DFT results

Y2BiSb (space group R-3m) was studied in r²SCAN, where its crystal density equals 6.87 g cm⁻³, its ΔE vs. competing phases equals 1 meV atom⁻¹, its cohesive energy of the solid equals 4.53 eV atom⁻¹ and its total DOS at the Fermi energy equals 0.11 per eV per atom.

LaOI (space group P4/nmm) was studied in rev-vdW-DF2, where its average volume per atom equals 26.2 Å3/atom. Experimentally, it has a volume of 26.12 Å³/atom (diffraction).

Mn₂H (space group P3̄m1) was studied in GGA-PBE, where its formation energy from the elements equals -0.04 eV atom⁻¹.

ordered Sr₀.₅Ca₀.₅CO₃ (space group R3̄) was studied in HSE, where its net magnetic moment μ equals 0.00 μB per atom.

Ti₂CoH₆ (space group Fm3̄m) was studied in r²SCAN, where its net magnetic moment μ equals 0.00 μB per atom.

FeCrCl2F4 (space group P42nm) was studied in r2SCAN+U, where its crystal density equals 3.61 g cm⁻³.

RbKMnAl₄O₉ (space group Cmcm) was studied in r2SCAN+U, where its average volume per atom equals 11.8 Å3/atom.

La₂O₂S (space group Pnnm) was studied in r²SCAN, where its crystal density equals 5.71 g cm⁻³ and its cohesive energy of the solid equals 6.68 eV atom⁻¹. When La2O2S (P-3m1) is measured, the density is 5.87 g/cm³ (293 K).